Calculated properties

Calculations on hexagonal SrAuBi intermetallic [P6₃/mmc] (-0.5% (101̄0) biaxial strain) with GGA-PBE yield a lowest zone-center optical phonon frequency (negative if imaginary) of -28.47 1/cm.
Calculations on BeLa2Sb2S [P-6m2] with PET-OMat-S (machine-learned potential) (remark: without LO-TO splitting) yield a top zone-centre optical mode of 740 1/cm.
Calculations on Sn2Ge3Si3 [Cm] (+1% uniaxial strain along [100]) with MACE-MPA-0 (machine-learned potential) yield an energy difference ΔE with respect to the unstrained lattice of 0.739 meV atom⁻¹ and a uniaxial stress σ (positive in tension) of 0.954 GPa.
Calculations on hexagonal tin nitride (Sn₃N₄) [P6₃/m] (at 20 GPa, initial structure P63) with MACE-MPA-0 (machine-learned potential) yield an enthalpy relative to the P63/m phase of -158.9 meV atom⁻¹.
With GFN1-xTB (tight binding), we obtain for orthorhombic gallium aluminum arsenide (Ga₅AlAs₆) [C222] (+1% (001) biaxial strain) an average volume per atom of 23.9 Å³ per atom.
Calculations on rhombohedral NaYAsBr [R3m] (+2% (0001) biaxial strain) with DFT-LDA (remark: without LO-TO splitting) yield a top zone-centre optical mode of 201 1/cm.
Calculations on Al2PSb [R3m] (at 2 GPa) with PBE+D3 yield a calculated direct band gap of 0.444 eV.
With GGA-PBEsol, we obtain for corundum-type indium oxide [R3̄c] (-2.4% (0001) biaxial strain) a mean in-plane stress (negative in compression) of -7.658 GPa.
With BLYP, we obtain for an atomically thin sheet of vanadium rhenium sulfide (VReS₄) (strained +2% along both in-plane axes) an E_vac − E_CBM of 4.57 eV.
Calculations on an atomically thin sheet of Bi₄S₃Te₃ (+3% in-plane uniaxial strain perpendicular to the shortest lattice vector) with GGA-PBEsol yield a transverse in-plane strain ε_trans of -0.698 %.
With PBE+D3, we obtain for cassiterite (tin dioxide) (+2% (001) biaxial strain) an average volume per atom of 13.0 Å³ per atom. In experiments on unstrained SnO2 (P42/mnm), the volume is 11.91 Å³/atom (diffraction).
With SevenNet-l3i5+D3(BJ) (machine-learned potential), we obtain for monoclinic KAgN₂O₄ [Cm] (remark: without LO-TO splitting) a top zone-centre optical mode of 1316 1/cm.
With r²SCAN+rVV10, we obtain for tetragonal magnesium tin sulfide (MgSnS₂) [P4/nmm] (under 6 GPa pressure) an average volume per atom of 21.0 Å³ per atom.
Calculations on trigonal CoCuSbP [P3m1] with SevenNet-0 (machine-learned potential) (remark: without LO-TO splitting) yield a top zone-centre optical mode of 304 1/cm.
Calculations on hexagonal manganese germanide (Mn₃Ge) [P6₃/mmc] with GGA-PBE yield an average volume per atom of 12.1 Å³ per atom.
With DFT-LDA, we obtain for tetragonal Zr₃GeO₈ [P4/mmm] (under 4.5 GPa pressure) an average volume per atom of 10.0 Å³ per atom. Experiment gives Zr3GeO8 (I-42m) at ambient pressure a volume of 10.91 Å³/atom (diffraction).
Calculations on Ba3ZrTi2O9 [P4mm] (at 20 GPa) with GGA-PBEsol yield an average volume per atom of 12.1 Å³ per atom.
Calculations on a sheet of GeBiSbTe4 (+1% biaxial strain in its plane) with GGA-PBE yield a mean NN distance of 3.020 angstrom, a distance between the outermost atomic planes of 11.14 angstrom, a d_min(Bi–first shell) of 3.069 angstrom and a longest center-to-vertex distance in the Bi coordination polyhedron of 3.280 angstrom.
With PET-OMat-S (machine-learned potential), we obtain for rock salt scandium nitride (-3% (001) biaxial strain) an energy difference ΔE with respect to the unstrained lattice of 30.84 meV atom⁻¹ and a mean in-plane stress (negative in compression) of -15.39 GPa.
Calculations on NiAg3 [Pnnm] with PET-OMat-S (machine-learned potential) yield a G_VRH of 33.21 GPa and an E_VRH of 90.27 GPa.
Calculations on beta-copper gallium oxide (-1.5% (100) biaxial strain) with GGA-PBEsol yield an average volume per atom of 11.5 Å³ per atom. Experimentally, unstrained CuGaO2 (Pna21) has a volume of 11.90 Å³/atom (293 K, diffraction).
Calculations on rutile titanium dioxide [P4₂/mnm] (-3% (110) biaxial strain) with DFT-LDA yield a strain perpendicular to the (110) plane of 1.139 %.
Calculations on orthorhombic hafnium zirconium titanium selenide (HfZrTi₂Se₈) [Cmm2] with revTPSS (remark: doubtful: it includes the strain energy of another functional's geometry) yield an E_f of -1.11 eV atom⁻¹.
Calculations on tetragonal InHF₂ [P4/mmm] with SevenNet-0 (machine-learned potential) yield an average volume per atom of 17.5 Å³ per atom.